In the lab, MnTe (F-43m) shows a Young's modulus of 34 GPa (film, nanoindentation on the). At the DFT (LDA) level, MnTe (P63/mmc) (remark: not the ground state) shows a spin polarisation in the vicinity of the Fermi level of -22.91 %, a G_H of 32.63 GPa, a Young's modulus E in the Hill approximation of 80.83 GPa, a stiffness matrix element C11 of 96.14 GPa, a stiffness matrix element C12 of 38.32 GPa and a stiffness matrix element C13 of 32.84 GPa.
According to hybrid DFT (HSE06), NbMoAl6 (P4/mmm) has an E_f of -0.4 eV per atom.
In experiments on Gd2MoO6 (C2/c), the band gap is 3.28 eV (powder, absorption edge from reflection spectrum). At the hybrid DFT (HSE06) level, Gd2MoO6 (I-42m) shows a calculated bandgap of 4.7 eV.
According to DFT-PBEsol, AuCu5 (Pmmn) has a density of states N(E) averaged over approximately E_F ± 0.4 eV of 0.301 states/eV per atom.
At the DFT (LDA) level, V2WCr2 (R-3m) shows a calculated bandgap of 0.0 eV.
According to hybrid DFT (HSE06), SrPdP2O6 (R3) has a calculated lowest direct band-gap energy E_dir of 2.685 eV.
At the hybrid DFT (HSE06) level, Ag3NbO4 (I-42m) shows a calculated bandgap of 2.0 eV.
At the hybrid DFT (HSE06) level, KSrBi (P4/nmm) shows an average electron effective mass of 0.17 m_0.